Computed values

[DFT-r2SCAN] tetragonal CaNi2Ge2 [I4/mmm, tetragonal]: volume = 16.3 Å³/atom
[DFT-HSE06] tetragonal Ca3GaSbO7 [I4mm, tetragonal]: calculated least direct gap = 4.31 eV, density = 4.65 g/cm³, energy above competing phases = 108 meV/atom
[DFT-HSE06] rhombohedral AlS [R3m, rhombohedral]: formation energy = -1.00 eV/atom
[DFT-r2SCAN] orthorhombic Ca2TmTaO6 [Imm2, orthorhombic] (remark: 4f levels left out): calculated band gap = 4.06 eV
[r2SCAN+rVV10] tetragonal Ho2Mg(110) [I4/mmm, tetragonal]: work function = 3.26 eV
[DFT-r2SCAN] cubic CdMn7O12 [Im-3, cubic]: volume = 9.9 Å³/atom
[DFT-r2SCAN] orthorhombic Y2InSe [Cmcm, orthorhombic]: calculated band gap = 0.00 eV
[HSEsol] monoclinic Pb2HgO2Cl2 [C2/m, monoclinic]: formation energy = -1.03 eV/atom
[r2SCANh] orthorhombic Lu2W3O12: electronic permittivity = 2.66
[DFT-r2SCAN] half-Heusler LiMgBi [F-43m]: density = 5.13 g/cm³, energy above competing phases = -80 meV/atom, cohesive energy = 2.40 eV/atom
[DFT-HSE06] monoclinic Pb5Zr3Ti2O15 [Cm, monoclinic]: complexity factor of the holes in HSE06 = 1.6, hole mass in HSE06, in the lightest direction = 0.46 mₑ, hole mass in HSE06, in the heaviest direction = 1.10 mₑ, least vertical distance from the holes' band to the next, near its edge, in HSE06 = 0.13 eV, assured complexity factor of the holes in HSE06 = 1.3, assured density-of-states mass of the holes in HSE06 = 0.86 mₑ
[r2SCAN+rVV10] tetragonal Sc5Ga2Sb(114) [I4/mcm, tetragonal]: surface energy = 1.42 J/m2
[DFT-r2SCAN] hexagonal YAlCO [P6_3mc, hexagonal]: density = 4.47 g/cm³, energy above competing phases = 22 meV/atom, cohesive energy = 6.38 eV/atom
[DFT-r2SCAN] triclinic CuNi3O6 [P-1, triclinic]: volume = 10.2 Å³/atom
[DFT-r2SCAN] rhombohedral FeF3 [R-3c, rhombohedral]: formation energy = -2.62 eV/atom [expt.: formation enthalpy = -1041.8 kJ/mol (D0_12, 298 K)]
[DFT-r2SCAN] monoclinic Gd2Si2O7 [P2_1/c, monoclinic] (remark: the magnetic order is undecided): largest atomic moment = 6.88 μB, magnetisation = 0.00 T, lead of parallel spins over the best other order = -1 meV per magnetic atom
[Boltzmann equation in r2SCAN+U, with V's mass set to 10] monoclinic Ca2VO3 [C2/m, monoclinic], temperature: 300, mass of: V, mass: 10.0 (remark: without scattering by spins): mean lattice thermal conductivity at 300 K by the Boltzmann equation in r2SCAN+U, with one element's mass changed = 20.93 W/(m K), lattice thermal conductivity in its best direction at 300 K by the Boltzmann equation in r2SCAN+U, with one element's mass changed = 22.38 W/(m K), lattice thermal conductivity in its worst direction at 300 K by the Boltzmann equation in r2SCAN+U, with one element's mass changed = 19.42 W/(m K), ratio of the best direction's lattice thermal conductivity to the worst's at 300 K by the Boltzmann equation in r2SCAN+U, with one element's mass changed = 1.15, mean lattice thermal conductivity with one isotope of each element at 300 K by the Boltzmann equation in r2SCAN+U, with one element's mass changed = 21.41 W/(m K), lattice thermal conductivity along a at 300 K by the Boltzmann equation in r2SCAN+U, with one element's mass changed = 21.93 W/(m K)
[DFT-r2SCAN] bcc Fe(211): work function = 4.03 eV [expt.: Fe (Im-3m): work function = 4.81 eV]
[HSE06 with spin-orbit coupling] orthorhombic Li3CuS2 [Ibam, orthorhombic]: inversion energy by HSE06 (negative if inverted) = 3.11 eV, band gap by HSE06 with spin-orbit coupling = 3.10 eV, topological band gap by HSE06 = 0.00 eV
[Boltzmann equation in r2SCAN+rVV10] Er2CTe [P63/mmc]: share of the lattice thermal conductivity that is tunnelling between modes at 300 K by the Boltzmann equation in r2SCAN = 1.71 %, mean width of the phonons, as a share of their frequency, at 300 K by the Boltzmann equation in r2SCAN = 1.76 %
[Boltzmann equation in the hybrid HSE06] cubic Zn4OSe3 [P-43m, cubic]: ratio of the best direction's lattice thermal conductivity to the worst's at 300 K by the Boltzmann equation in HSE06 = 1.00, lattice thermal conductivity in its worst direction at 300 K by the Boltzmann equation in HSE06 = 8.09 W/(m K), mean width of the phonons, as a share of their frequency, in HSE06 at 300 K = 1.4 %, mean lattice thermal conductivity at 300 K by the Boltzmann equation in HSE06 = 8.09 W/(m K)
[r2SCAN+rVV10] rhombohedral Ca3SnSe4 [R-3m, rhombohedral]: shear modulus = 34 GPa, Young's modulus = 85 GPa
[r2SCAN+U] NiO [Fm-3m] (remark: without scattering by spins): lattice thermal conductivity along a at 300 K by the Boltzmann equation in r2SCAN+U = 41.94 W/(m K), lattice thermal conductivity along b at 300 K by the Boltzmann equation in r2SCAN+U = 41.94 W/(m K), lattice thermal conductivity along c at 300 K by the Boltzmann equation in r2SCAN+U = 41.94 W/(m K), lattice thermal conductivity in its best direction at 300 K by the Boltzmann equation in r2SCAN+U = 41.94 W/(m K), mean lattice thermal conductivity with one isotope of each element at 300 K by the Boltzmann equation in r2SCAN+U = 43.62 W/(m K) [expt.: thermal conductivity = 30 W/(m K) (300 K), thermal conductivity = 0.4 W/(cm K) (273 K)]
[a photodiode's simulation (drift-diffusion, with HSE06's gap and carriers and r2SCAN+rVV10's spectrum)] monoclinic GeSiS3 [C2/m, monoclinic]: bandwidth-efficiency product = 0.00 GHz